formula  space group  case  theory  average volume per atom [Å³ per atom]  expt.
C₁₀H₂Cl₂O₂S₂  P2₁/c  under an applied pressure of 8 GPa  r²SCAN+D3(BJ)  10.8  C10H2Cl2O2S2 (P21/c) at ambient pressure: volume 14.55 Å³/atom (100 K, diffraction)
SrAuO₂  R3̄m  -  r²SCAN  19.9  -
α-PbO  P4/nmm  +1% uniaxial strain along [100]  rVV10  20.8  unstrained PbO (P4/nmm): volume 19.64 Å³/atom (2 K, diffraction)
Cr₂NiAu  P4/mmm  +1.2% uniaxial strain parallel to [110]  PET-OMat-S (machine-learned potential)  12.9  -